Task: estimate the r2SCAN result for ScTi5N6 in C2/m (at 4 GPa).
Answer: volume 9.7 Å³ per atom

Q: What does TPSSh give for cubic ordered RbMg0.5Hg0.5F3 in #225?
A: The volume is 16.1 Å³ per atom.

Q: What does r2SCAN give for La3Pb7 in Cmmm?
A: The volume is 31.2 Å³ per atom.

Task: estimate the r²SCAN+D3(BJ) result for Sb2STe2 in Cm (at 6 GPa).
Answer: volume 25.7 Å³ per atom

Q: What does MACE-MPA-0 (machine-learned potential) give for hexagonal Zr2SiC in #194 ((0001) plane strained biaxially by +0.5%)?
A: The volume is 16.3 Å³ per atom.

Q: What does rev-vdW-DF2 give for SnZrV2Se8 in P2/m (at 1 GPa)?
A: The volume is 22.3 Å³ per atom.

Q: What does vdW-DF give for orthorhombic N3Cl in #36 (external pressure of 4 GPa)?
A: The volume is 15.1 Å³ per atom.

Q: What does vdW-DF3-opt1 give for orthorhombic TaNiGa in #63?
A: The volume is 14.0 Å³ per atom.

Task: estimate the MEAM (force field) result for TiPd2 in I4/mmm (+1.5% uniaxial strain along [100]).
Answer: volume 15.1 Å³ per atom

Task: estimate the r²SCAN+D3(BJ) result for Zr4SnS10 in C2/m.
Answer: volume 22.9 Å³ per atom

Task: estimate the r2SCAN result for monoclinic In3PbBi in #11.
Answer: volume 29.6 Å³ per atom

Task: estimate the HSE06 result for trigonal ordered CsLaTe0.5Se1.5 in #156.
Answer: volume 37.9 Å³ per atom

Task: estimate the r²SCAN+rVV10 result for rhombohedral Ti2ScN in #166.
Answer: volume 14.9 Å³ per atom

Q: What does MACE-MPA-0 (machine-learned potential) give for tetragonal Fe3Co3Pt2 in #99?
A: The volume is 12.7 Å³ per atom.

Q: What does PBEsol give for triclinic ordered CuBS0.5Se1.5 in #1?
A: The volume is 15.8 Å³ per atom.

Task: estimate the Stillinger-Weber (force field) result for rhombohedral Cd6S5Te in #146 (under uniaxial strain of +1% in the [1-100] direction).
Answer: volume 26.4 Å³ per atom

Q: What does HSE06 give for orthorhombic WIr2Co in #40 (remark: doubtful)?
A: The volume is 13.7 Å³ per atom.

Task: estimate the PBEsol result for tetragonal Rb2UO4 in #139.
Answer: volume 18.6 Å³ per atom

Q: What does HSE06 give for tetragonal Mo4Al in #87?
A: The volume is 15.2 Å³ per atom.

Q: What does CHGNet 0.3.0 (machine-learned potential) give for monoclinic Ag2SiS3 in #14?
A: The volume is 22.4 Å³ per atom.

Task: estimate the PBEsol result for tetragonal SrPbHf2O6 in #123.
Answer: volume 14.0 Å³ per atom

Q: What does MACE-MPA-0 (machine-learned potential) give for hexagonal La2AsTe in #194?
A: The volume is 32.2 Å³ per atom.

Q: What does PBEsol give for monoclinic KLiMnO2 in #12 (antiferromagnetic order between adjacent (010) planes)?
A: The volume is 13.3 Å³ per atom.

Task: estimate the r2SCAN result for monoclinic Ag2ZnSiS2Te2 in #5.
Answer: volume 25.2 Å³ per atom

Task: estimate the PET-OMAD-S+D3(BJ) (machine-learned potential) result for monoclinic ordered Mg0.5Zn0.25Hg0.25S0.25Se0.75 in #6 (external pressure of 2 GPa).
Answer: volume 23.3 Å³ per atom

Q: What does r2SCAN give for monoclinic MgPb3S4 in #12 ((001) plane strained biaxially by -1%)?
A: The volume is 24.2 Å³ per atom.

Q: What does PBEsol give for rhombohedral Sc3Y2Ga2N7 in #160 ((0001) plane strained biaxially by -2.4%)?
A: The volume is 11.1 Å³ per atom.

Task: estimate the PBEsol result for PdAuAg2Si6 in P2.
Answer: volume 16.4 Å³ per atom

Task: estimate the PBEsol result for α-PbO2-type SnO2.
Answer: volume 11.9 Å³ per atom
Experiment gives SnO2 (P42/mnm) a volume of 11.91 Å³/atom (diffraction).

Task: estimate the r2SCAN result for AuNi8CuSn2 in P3m1.
Answer: volume 12.6 Å³ per atom

Q: What does PET-OMAD-S (machine-learned potential) give for tetragonal W3Pd2 in #139 ((110) plane strained biaxially by +3%)?
A: The volume is 15.2 Å³ per atom.

Task: estimate the PBEsol result for hexagonal Ba3As2P in #189.
Answer: volume 33.8 Å³ per atom